{"compound": "Na2SnTeO6", "space_group": "R-3", "expt.": "Na2SnTeO6 (P21/c): volume 11.35 Å³/atom (diffraction)", "method": "PBEsol", "average volume per atom [Å3/atom]": 11.7}
{"compound": "CsTlIF₂", "space_group": "#44", "method": "r2SCAN+D3(BJ)", "average volume per atom [Å3/atom]": 30.3}